Simulation summary

Task: estimate the DFT-PBEsol result for LiNbO3-type TiFeO3 (+1.5% (0001) biaxial strain) (remark: doubtful).
Answer: density of states within about 0.2 eV of the Fermi level 0.424 states/eV per atom and spin polarisation near the Fermi level -99.99 %

Task: estimate the DFT-PBEsol result for MnRuAs (P-62m) (at a pressure of 1.5 GPa).
Answer: density of states within about 0.2 eV of the Fermi level 0.524 states/eV per atom, spin polarisation near the Fermi level -27.76 % and largest spin moment on one atom 3.502 μB

Q: What does DFT-PBE give for HgZnSeTe (R3m)?
A: The density of states within about 0.2 eV of the Fermi level is 0.530 states/eV per atom and the mean Fermi velocity is 5.026 10⁵ m/s.

Q: What does DFT-r2SCAN give for CaCu5 (P6/mmm)?
A: The density of states within about 0.2 eV of the Fermi level is 0.403 states/eV per atom.

Task: estimate the DFT (LDA) result for L12 Fe3Ge.
Answer: density of states within about 0.2 eV of the Fermi level 1.070 states/eV per atom, mean Fermi velocity 1.950 10⁵ m/s, spin polarisation near the Fermi level -45.52 % and largest spin moment on one atom 1.934 μB
When Fe3Ge (Pm-3m) is measured, the ordered moment is 2.2 μB (for Fe, magnetization and Mossbauer spectroscopy).

Task: estimate the SCAN result for zeta′-Au5Sn (uniaxial ε_[1-100] = -4.5%, ε⊥ = 0).
Answer: density of states within about 0.2 eV of the Fermi level 0.248 states/eV per atom

Task: estimate the PW91 result for FePd (iron palladium) (R-3m).
Answer: density of states within about 0.2 eV of the Fermi level 0.826 states/eV per atom, mean Fermi velocity 3.983 10⁵ m/s, spin polarisation near the Fermi level -67.34 % and largest spin moment on one atom 2.886 μB
Experimentally, FePd (CuAuI type, P4/mmm) has an ordered moment of 2.85 μB (for Fe).

Task: estimate the WC result for TiNi4Al (F-43m).
Answer: density of states within about 0.2 eV of the Fermi level 0.873 states/eV per atom